Computed values

* ordered CdSe0.75Te0.25 [Pmm2, no. 25]: DFT-LDA atomic volume 28 Å³ per atom
* tetragonal SrC2 [I4/mmm, no. 139]: DFT (PBE) atomic volume 19 Å³ per atom; vs observed: volume 19.09 Å³/atom (diffraction)
* ordered SnS1.25Se0.75 [Cm, no. 8]: DFT (PBEsol) atomic volume 24 Å³ per atom
* Ga3AlN4 [Pm]: DFT-LDA atomic volume 11 Å³ per atom
* Pt2InAs [Pmn21]: DFT-LDA atomic volume 17 Å³ per atom
* GeS2-II: PET-OMat-S (machine-learned potential) atomic volume 26 Å³ per atom; vs observed: volume 22.88 Å³/atom (diffraction)
* Ga3PAsSb [Imm2, no. 44]: PET-OMAD-S (machine-learned potential) atomic volume 24 Å³ per atom
* ordered Sn0.5Si0.5O2 [Cmmm, no. 65]: PBE+D3 atomic volume 10 Å³ per atom
* intermetallic PtAu [R-3m, no. 166]: PET-MAD-S 1.6 (machine-learned potential) atomic volume 16 Å³ per atom
* ordered Sn0.125Si0.875 [R3, no. 146]: GFN1-xTB (tight binding) atomic volume 21 Å³ per atom
* Si6GeC5 [Cm, no. 8]: DFT (PBEsol) atomic volume 12 Å³ per atom
* La4N2S3 [Pnnm]: PET-OMAD-S (machine-learned potential) (remark: doubtful: it relaxed to a cell whose proportions differ from the given one's by over 8%) atomic volume 24 Å³ per atom
* zinc-blende Sn0.5Ge0.5: DFT (PBEsol) atomic volume 28 Å³ per atom
* zinc-blende GaP: r2SCAN meta-GGA atomic volume 21 Å³ per atom; vs observed: volume 20.24 Å³/atom (diffraction)
* Li3AuS2 (lithium gold sulfide) [Ibam, no. 72]: PET-OMAD-S (machine-learned potential) atomic volume 17 Å³ per atom; vs observed: volume 17.04 Å³/atom (153 K, diffraction)
* orthorhombic FeTe2: DFT (PBE) atomic volume 21 Å³ per atom; vs observed: volume 21.44 Å³/atom (diffraction)